DFT results

| compound | space group | system | experiment | functional | result |
|---|---|---|---|---|---|
| PtSeO4 | Cmcm, No. 63 | at 5 GPa | - | r²SCAN+rVV10 | calculated minimum vertical band gap 0.877 eV |
| C12H7NO3 | P-1, No. 2 | at 1 GPa | C12H7NO3 (P-1) at ambient pressure: volume = 10.20 Å³/atom (293 K, diffraction) | rVV10 | atomic volume 9.1 A^3/atom |
| FeCo2Pt5 | Cmmm, No. 65 | - | - | PBEsol+DMFT | highest long-lived on-site d-electron moment in the paramagnetic (PM) phase 2.742 μ_B; maximum short-time (τ = 0) d-shell moment 2.916 μ_B |
| HfMo2Se8 | P-3m1 | - | - | rev-vdW-DF2 | formation energy from the elements -0.24 eV atom⁻¹ |